Within HSE06@PBE, a (10-10) film of InAs (about 8 Å thick, with N for the outermost As) is found to have a computed Eg (direct) of 0.900 eV.

Within PBEsol, a neutral oxygen self-interstitial in zircon-type ThSiO4 (36-atom cell, from the pure elements) is found to have a formation energy E_f of 1.45 eV.

Experiment gives Al0.75Ga0.25N (alloy, wurtzite, P63mc) a band gap of 5.25 eV (film, 300 K, deep-UV photoluminescence). Within revPBE, GaAl3N4 (space group Pm-3m, #221) is found to have a computed largest gap near EF of 2.051 eV and a computed gap between the highest occupied and lowest unoccupied levels of 2.051 eV.

Within PBE, the (001) surface of Nb5Sb4 (space group I4/m) (3.6 Å film) is found to have a mean nearest-neighbour distance of 2.688 Å, a vertical distance between the film's topmost and bottommost nuclei of 2.830 Å and a shortest interatomic contact of 2.638 Å.

AlBN2 (space group P-4m2, #115) was studied in PBE+D3(BJ) (remark: doubtful: the cell and its end members may not have kept one structure), where its enthalpy of mixing ΔH_mix from the F-43m end members BN and AlN equals 329.4 meV/atom.

Within PBEsol, WSiC2 (space group R3m, #160) is found to have an electronic DOS in a window of about ±0.4 eV centered on the Fermi energy of 0.406 states/eV per atom.

Within PBEsol, hafnium-site sodium in MoHfCN (space group P3m1, #156) (1 in 9) is found to have an electronic DOS in a window of about ±0.4 eV centered on the Fermi energy of 0.329 states/eV per atom.

CdO (space group Fm-3m, #225) was studied in PBEsol (remark: doubtful), where its VRH shear modulus G equals 52.57 GPa, its Young's modulus E in the Hill approximation equals 140.6 GPa, its single-crystal elastic constant C11 equals 220.2 GPa, its single-crystal elastic constant C12 equals 105.2 GPa, its single-crystal elastic constant C44 equals 49.55 GPa and its Voigt-Reuss-Hill Poisson ratio ν_VRH equals 0.337.

Hg2PBr (space group R3m) was studied in LDA, where its computed VBM–CBM gap equals 0.00 eV.

Within SCAN, lead-site antimony in HfPbBa2O6 (space group Fm-3m, #225) (1 in 4) (remark: doubtful: it includes the strain energy of another functional's geometry) is found to have an energy of substitution of -1.26 eV.

Neutral interstitial hydrogen in graphite (C) (space group P63/mmc, #194) (36-atom cell) was studied in rVV10 (remark: doubtful: the moment doesn't fit the electron count, so bands are partly filled on this k-mesh), where its net μ_spin per cell equals 0.782 Bohr magnetons and its highest spin magnetic moment among all atomic sites equals 0.061 Bohr magnetons.

Measurements on GaAlO3 (alloy, R-3c) find a band gap of 6.45 eV (film, XPS energy-loss onset). A neutral Ga vacancy in GaAlO3 (space group R-3) (40-atom cell) was studied in PBEsol, where its computed largest gap near EF equals 3.892 eV and its computed gap between the highest occupied and lowest unoccupied levels equals 0.000 eV.

Within PBE, the (100) surface of Mo3B2 (space group P4/mbm) (12.0 Å film) is found to have a work function of 4.43 eV.

Within HSE06@PBE, the (100) surface plane of SnSiO4 (space group P-421m, #113) (6.8 Å film) is found to have a computed VBM–CBM gap of 3.70 eV.

The (100) surface plane of Cu2LaSi2 (space group I4/mmm, #139) (4.2 Å film) was studied in r²SCAN, where its work function equals 3.67 eV.

Within PBE, the (010) surface plane of NbYSi4 (space group Amm2, #38) (7.3 Å film) is found to have a computed VBM–CBM gap of 0.00 eV.

A neutral vacant selenium site (site 4 of 5) in Hf3SSe5 (space group P3m1, #156) (36-atom cell) was studied in r2SCAN+D3(BJ) (remark: doubtful: the moment doesn't fit the electron count, so bands are partly filled on this k-mesh), where its net μ_spin per cell equals 1.76 Bohr magnetons and its highest spin magnetic moment among all atomic sites equals 0.172 Bohr magnetons.

A sheet of CuGaI4 (space group C2/m) (3 layers) was studied in LDA, where its work function equals 4.93 eV.

Within PBEsol, the (010) surface of InGa3As4 (space group Cm) (10.4 Å film) is found to have a CBM depth below vacuum of 3.99 eV.

Experimentally, bulk CoSb2 (P21/c) has a band gap of 0.17 eV (thermal gap). The (001) surface plane of arsenopyrite-type CoSb2 (11.5 Å film) was studied in r²SCAN, where its computed VBM–CBM gap equals 0.00 eV.

BaSrGaVO6 (space group F-43m) was studied in PBEsol, where its εs equals 68.2.

Within LDA, a sheet of MoS2 is found to have an ionisation energy of 6.15 eV.

Within PET-OMat-S+D3(BJ) (machine-learned potential), chlorine-site selenium in SiS2-type BeCl2 (1 in 20) is found to have an energy of substitution of 3.04 eV.

Within WC, aluminum-site silicon in AlZn (space group R-3m, #166) (1 in 16) is found to have an electronic DOS in a window of about ±0.4 eV centered on the Fermi energy of 0.337 states/eV per atom.